We ran PBEsol on W3MoO12 (Pmm2) (+1.5% uniaxial strain along [001]) (remark: doubtful) and found that its CBM effective mass is 0.23 m0.
We ran PBE on Ga6PAs2Sb3 (Pm) (+0.75% uniaxial strain along [001]) and found that its d_max from As to its first coordination shell is 2.537 Å and its avg. transverse strain ε_T is -0.167 %.
When TaWCo3Cu (R3m) is calculated with PBE, the cell volume per atom is 12.6 A^3/atom.
When SiO2 (P6422) is calculated with GW (G0W0@PBE), the calculated lowest direct bandgap is 8.791 eV. Measurements on SiO2 (P42/mnm) find an optical gap of 8.75 eV (single crystal, 290 K, optical absorption threshold).
When hexagonal SbBN2 (P-6m2, #187) is calculated with HSEsol, the calculated E_g is 0.00 eV.
When trigonal SrBa2F6 (P-3m1, #164) is calculated with revPBE+D3(BJ), the formation energy per atom is -3.89 eV atom⁻¹.
We ran PBEsol on tetragonal Zr4CAs4 (I4/mmm, #139) and found that its lowest zone-center optical phonon frequency (negative if imaginary) is -57.92 1/cm.
When Ge2SSe3 (C2) is calculated with PBE, the cell volume per atom is 28.6 A^3/atom.
When AgFeOS (R3m) is calculated with PBE, the cell volume per atom is 13.5 A^3/atom.
We ran PBEsol on trigonal LaLuO3 (P3m1, #156) and found that its hole effective mass m_h* harmonically averaged over directions is 1.139 m0.
We ran PBEsol on a sheet of In3GaS4 (+1% biaxial strain in its plane) (remark: doubtful) and found that its hole effective mass m_h* harmonically averaged over directions is 9.065 m0.
When hexagonal Li3P (P63/mmc) (+2% biaxial strain in the (0001) plane) is calculated with r2SCAN, the cell volume per atom is 15.2 A^3/atom. When unstrained Li3P (P63/mmc) is measured, the volume is 14.63 Å³/atom (167 K, diffraction).